Computed values

compound  space group  case  functional  remark  result  experiment
Ni$_5$Pd$_2$Zn  I4/mmm  -  DFT-PBEsol  -  DOS within ~0.2 eV of E$_F$ 1.298 states/eV per atom; near-E$_F$ spin polarization -59.36 %; largest atomic spin magnetic moment 0.500 μ_B  -
Hf$_4$BC$_3$  Pm$\bar{3}$m  -  SevenNet-0 (machine-learned potential)  -  Voigt–Reuss–Hill shear modulus 142.2 GPa; E$_{VRH}$ 356.1 GPa; C$_{11}$ 544.5 GPa; C$_{12}$ 87.62 GPa; C$_{44}$ 102.5 GPa; Poisson's ratio ν$_H$ in the Hill approximation 0.253  -
Sr2HfTiO6  I4/m  +4.5% shear strain between [001] and [110]  SG4  doubtful  hole effective mass (harmonic mean over directions) 1.750 mₑ  -
HfV$_2$SSe$_5$  P3m1  -  rev-vdW-DF2  -  V/N 21.0 Å³/atom  -
Hf$_3$TiO$_8$  Pmmm  at a pressure of 1.5 GPa  rev-vdW-DF2  -  V/N 10.3 Å³/atom  -
PtAg$_3$Cu$_4$  Pmm2  ε$_{biax}$ = +0.75% in the (010) plane  DFT-PBEsol  -  DOS within ~0.2 eV of E$_F$ 0.250 states/eV per atom; strain energy E$_s$ 0.729 meV per atom; mean in-plane normal stress in the tension-positive convention 1.089 GPa  -
In$_4$AlP$_4$Sb  Imm2  -  DFT-r2SCAN  -  computed E$_g$^dir 0.693 eV  -
Lu2CoCuO6  R-3  on the lattice of La2CoCuO6  DFT-r2SCAN  -  mean nearest-neighbor separation 2.010 Å; avg. NN distance at the Lu site (9 neighbors) 2.560 Å  -
Mg$_2$Pb$_5$S$_5$Se$_2$  Cm  -  GW (G0W0 from PBEsol)  -  computed E$_g$^dir 1.109 eV  -
CaCoCu4O6  Pmm2, orthorhombic  -  vdW-DF-cx  -  net magnetic moment μ 0.21 μB per atom  -
In$_2$SnGeTe$_4$  P1  -  TM  doubtful: it includes the strain energy of another functional's geometry  formation enthalpy -0.22 eV/atom  -
C$_8$H$_6$I$_4$  P$\bar{1}$  at a pressure of 6 GPa  DD-r²SCANH  -  computed bandgap 3.10 eV  -
SnGeSi$_2$O$_8$  Pm  fixed TiGeSi$_2$O$_8$ cell  mTASK  -  computed bandgap 4.73 eV  -
SrHOCl  P6$_3$mc  ε$_{biax}$ = +2.25% in the (11$\bar{2}$0) plane  MS-PBEl  -  conduction-band effective mass 0.44 mₑ  -
CsRbPdSi$_2$  P3m1  -  DFT-r2SCAN  -  conduction-band effective mass 0.36 mₑ  -
orthorhombic iron disulfide  -  uniaxial strain ε = +1.2% along [010]  PET-OMAD-S+D3(BJ) (machine-learned potential)  -  strain energy E$_s$ 2.321 meV per atom; uniaxial stress (tension positive) 4.840 GPa  -
FeNi5  Cmmm  -  DFT-PBEsol  -  crystallographic density D$_x$ 9.192 g cm⁻³; mean nearest-neighbor separation 2.444 Å; unit cell dimension a 3.479 Å; cell length b 10.39 Å; c-axis length 3.490 Å; avg. NN distance at the Fe site (12 neighbors) 2.455 Å  -
TiWS$_3$Se  P3m1  -  optB86b-vdW  doubtful: it includes the strain energy of another functional's geometry  formation enthalpy -1.05 eV/atom  -
SnSi$_4$  I4$_1$/amd  fixed GeSi$_4$ cell  r²SCAN+SOC  doubtful: the gap is so narrow that the bands may be crossed or inverted  computed bandgap 0.11 eV  -
Mn2Zn5Ga  Pbam  -  DFT-PBEsol  -  bulk modulus K 112 GPa  -
Ga$_2$O$_3$ (gallium oxide)  Pnma  -  r²SCAN+D3(BJ)  -  V/N 11.3 Å³/atom  Ga2O3 (C2/m): volume = 10.44 Å³/atom (273 K, diffraction)
CuAg3Cd2Ge2S2Te6  P1  at 8 GPa  DFT-HSE06  -  V/N 23.7 Å³/atom  -
Sr$_3$MgV$_2$O$_9$  P$\bar{3}$m1  -  DFT-r2SCAN  -  net magnetic moment μ 0.00 μB per atom  -
Al (aluminum)  -  -  DFT (LDA)  -  DOS within ~0.2 eV of E$_F$ 0.370 states/eV per atom; Fermi velocity averaged over the Fermi surface 15.13 10⁵ m/s  -
Fe$_2$Co$_3$PtNi$_2$  Pmm2  -  MACE-MPA-0 (machine-learned potential)  without LO-TO splitting  highest-frequency Γ mode without LO–TO splitting 243 1/cm  -
Hf$_3$TiSe$_7$Te  P3m1  -  DFT-HSE06  -  DOS within ~0.4 eV of E$_F$ 0.157 states/eV per atom  -
V$_3$Se$_4$  P$\bar{1}$  uniaxial strain ε = +0.75% along [001]  DFT-PBEsol  -  longest V bond length in the first coordination shell 2.803 Å; average transverse strain -0.185 %  -
TiMoRuIr$_5$  Pmm2  -  DFT-r2SCAN  -  DOS within ~0.2 eV of E$_F$ 0.498 states/eV per atom  -
CdZrSi$_2$O$_7$  C2  uniaxial strain ε = -3% along [100]  BEEF-vdW  -  conduction-band effective mass 0.60 mₑ  -
In2Al2STe3  P3m1  +2% biaxial strain in the (0001) plane  rev-vdW-DF2  doubtful: the gap is so narrow that the bands may be inverted  conduction-band effective mass 0.10 mₑ  -
BaCaAl$_2$Bi$_4$  Imma  -  PET-OMAD-S (machine-learned potential)  without LO-TO splitting  highest-frequency Γ mode without LO–TO splitting 269 1/cm  -
Zn$_2$MnO$_3$  P$\bar{3}$m1  -  DFT-r2SCAN  -  crystallographic density D$_x$ 6.363 g cm⁻³; mean nearest-neighbor separation 2.159 Å; unit cell dimension a 3.069 Å; c-axis length 7.479 Å; avg. NN distance at the Zn site (6 neighbors) 2.151 Å  -